Sc2InN3 [P4/mmm, #123], +4.5% strain applied along the [001] axis
functional: GGA-PBEsol
lowest zone-center optical phonon frequency (negative if imaginary): 78.09 cm^-1

Cd3MgZn2O6 [P31m]
functional: MACE-MPA-0 (machine-learned potential)
G_Hill: 27.71 GPa
Hill-averaged Young's modulus: 76.18 GPa
elastic stiffness constant C11: 135.4 GPa
elastic stiffness constant C12: 77.22 GPa
elastic stiffness constant C13: 78.91 GPa
elastic stiffness constant C33: 179.7 GPa

layered lithium chromium oxide
functional: GGA-PBEsol
remark: not the ground state; without LO-TO splitting
highest-frequency Γ mode without LO–TO splitting: 566 cm^-1
expt.: highest zone-centre phonon = 589 cm⁻¹ (powder, Raman scattering at ambient conditions)

ordered Sc0.75Ga0.25N [Pmmm, #47]
functional: GGA-PBE
ΔEf: -1.4 eV per atom

Mg3Hg2ZnSe6 [P3m1, #156]
functional: GGA-PBE
V/N: 28 Å³/atom

ordered Al0.75In0.25 [Pm-3m, #221], (111) biaxial strain, ε = -1.5%
functional: DFT-LDA
remark: without LO-TO splitting
highest-frequency Γ mode without LO–TO splitting: 263 cm^-1

Si2CGe [Pmn21, #31]
functional: TPSS
remark: doubtful: it includes the strain energy of another functional's geometry
ΔEf: 0.1 eV per atom

KBiRu2O6 [Imm2, #44], uniaxially strained by -4.5% along [001], zero transverse strain
functional: r²SCAN
remark: doubtful
strain energy: 23.43 meV per atom

nantokite (cuprous chloride)
functional: PBEsol+D3(BJ)
calculated minimum direct band gap: 1.049 eV
expt.: band gap = 3.4 eV

VNb2TaS8 [Cmmm, #65]
functional: r²SCAN
electronic DOS in a window of about ±0.4 eV centered on the Fermi energy: 0.454 states/eV per atom
spin polarization near EF: 27.12 %
largest atomic spin magnetic moment: 1.848 μ_B

Li4SnO4 [I4/m, #87]
functional: GGA-PBE
ΔEf: -1.7 eV per atom

cubic perovskite sodium niobium oxide
functional: r²SCAN
ΔEf: -2.7 eV per atom
expt.: NaNbO3 (orthorhombic, Pbcm): formation enthalpy = -1287 kJ/mol (298 K)

Co2Al13Zn [Amm2, #38]
functional: GGA-PBE
calculated band gap Eg: 0.0 eV

ordered PbS0.125Se0.875 [Amm2, #38], uniaxially strained by +2% along [100], zero transverse strain
functional: r2SCAN+rVV10
calculated band gap Eg: 0.6 eV

2H-zinc(II) selenide
functional: GGA-PBEsol
ΔEf: -0.7 eV per atom
expt.: ZnSe (F-43m): formation enthalpy = -163 kJ/mol (298 K)

ordered Mg0.2Zn0.8O [I-4m2, #119], (110) biaxial strain, ε = +1%
functional: MACE-MPA-0 (machine-learned potential)
V/N: 12 Å³/atom

TaNb2N3 [Cmmm]
functional: GGA-PBE
electronic DOS in a window of about ±0.4 eV centered on the Fermi energy: 0.478 states/eV per atom

Co5Pd3 [Pm, #6]
functional: SevenNet-l3i5 (machine-learned potential)
lowest zone-center optical phonon frequency (negative if imaginary): 50.77 cm^-1

Li3PSeS3 [Aem2, #39]
functional: HSE
calculated band gap Eg: 3.5 eV

ordered Si0.5Ge0.5 [P63/mmc, #194]
functional: r²SCAN
V/N: 18 Å³/atom

Ir2Si [P63/mmc], at 20 GPa
functional: AM05
electronic DOS in a window of about ±0.2 eV centered on the Fermi energy: 0.442 states/eV per atom

full-Heusler Ni2FeSi
functional: GGA-PBEsol
V/N: 11 Å³/atom

Ni6AlGe [P4/mmm], +1.2% shear strain between [001] and [110]
functional: GGA-PBE
net spin moment: 0.1 Bohr magnetons per atom

Ruddlesden–Popper La4Co3O10 [I4/mmm, #139]
functional: GGA-PBEsol
theoretical density: 7.526 g/cm³
⟨dNN⟩: 2.060 angstrom
unit-cell parameter a: 3.790 angstrom
lattice parameter c: 27.42 angstrom
average Co-site bond length (6 nearest neighbors): 1.919 angstrom

cubic cesium lead trifluoride [Pm-3m, #221], (001) biaxial strain, ε = +1.5%
functional: MACE-MPA-0 (machine-learned potential)
lowest zone-center optical phonon frequency (negative if imaginary): -42.02 cm^-1

silicon dioxide [P3121, #152], (0001) biaxial strain, ε = +2.4%
functional: HSE06+D4
calculated minimum direct band gap: 8.009 eV
expt.: unstrained SiO2 (P42/mnm): optical gap = 8.75 eV (single crystal, 290 K, optical absorption threshold)

Zn4SnSiO8 [F-43m]
functional: r²SCAN
V/N: 11 Å³/atom

CdI2-type hafnium diselenide, (0001) biaxial strain, ε = +0.5%
functional: r2SCAN+rVV10
lowest zone-center optical phonon frequency (negative if imaginary): 104.8 cm^-1

ordered GeZr0.5Ti0.5O3 [I4mm, #107]
functional: GGA-PBEsol
unit-cell parameter a: 5.384 angstrom
theoretical density: 4.785 g/cm³
⟨dNN⟩: 1.945 angstrom
smallest first-neighbour distance of titanium: 1.710 angstrom
longest center-to-vertex distance in the Ti coordination polyhedron: 1.710 angstrom

ordered Ge0.375Si0.625 [Cm, #8]
functional: DFT-LDA
electron effective mass: 0.26 mₑ

ordered Cd0.75Zn0.25Se [Cm, #8], (010) biaxial strain, ε = +2%
functional: HSE06@PBE
calculated minimum direct band gap: 1.364 eV

FePtNi6 [Cmcm, #63]
functional: r²SCAN
net spin moment: 1.0 Bohr magnetons per atom